Task: estimate the DFT (r2SCAN) result for orthorhombic Ba6 Cd2 Zn1 (Fmmm, orthorhombic).
Answer: cell volume per atom 46.2 A^3/atom

Q: What does r²SCAN+rVV10 give for monoclinic Bi3 S6 Y1 (P21/m, monoclinic)?
A: The cell volume per atom is 25.1 A^3/atom.

Q: What does r²SCAN+rVV10 give for monoclinic S2 Sc4 Se3 (C2/m, monoclinic)?
A: The cell volume per atom is 21.2 A^3/atom.

Q: What does r²SCAN+rVV10 give for orthorhombic O4 Sn1 Ti1 (Cmm2, orthorhombic)?
A: The cell volume per atom is 11.2 A^3/atom.

Q: What does DFT (r2SCAN) give for orthorhombic Cu4 Pd1 (Cmmm, orthorhombic)?
A: The cell volume per atom is 12.2 A^3/atom.
Measurements on Cu4 Pd1 (P42/m) find a volume of 12.44 Å³/atom (diffraction).

Task: estimate the r²SCAN+rVV10 result for monoclinic Mo1 O4 Zn1 (P2/c, monoclinic).
Answer: cell volume per atom 10.8 A^3/atom
In experiments on Mo1 O4 Zn1 (P-1), the volume is 14.27 Å³/atom (diffraction).

Q: What does HSE06+D3 give for Bi4O4Se3 (Amm2)?
A: The cell volume per atom is 18.9 A^3/atom.

Task: estimate the HSEsol result for orthorhombic Cd1 In1 Sb1 Te1 (Pmm2, orthorhombic).
Answer: cell volume per atom 34.1 A^3/atom

Q: What does r²SCAN+rVV10 give for YHg2Te (Cmcm)?
A: The cell volume per atom is 25.9 A^3/atom.

Task: estimate the DFT (r2SCAN) result for hexagonal Ge3 Zr5 (P63/mcm, hexagonal).
Answer: cell volume per atom 19.9 A^3/atom

Q: What does DFT (r2SCAN) give for CdSb4O9 (P2/c)?
A: The cell volume per atom is 13.7 A^3/atom.

Q: What does hybrid DFT (HSE06) give for trigonal Li2 Nb6 O30 Ti7 (P3, trigonal)?
A: The cell volume per atom is 11.8 A^3/atom.

Task: estimate the r²SCAN+D4 result for rhombohedral Al1 S1 (R3m, rhombohedral).
Answer: cell volume per atom 21.9 A^3/atom

Q: What does r²SCAN+rVV10 give for monoclinic Fe1 Nb1 Te3 (P21/m, monoclinic)?
A: The cell volume per atom is 26.8 A^3/atom.

Q: What does DFT (r2SCAN) give for orthorhombic Ba1 O6 Pb1 Si2 (Cmcm, orthorhombic)?
A: The cell volume per atom is 15.7 A^3/atom.
Measurements on it find a volume of 15.51 Å³/atom (296 K, diffraction).

Task: estimate the r²SCAN+rVV10 result for CdBi2 (I4122).
Answer: cell volume per atom 34.0 A^3/atom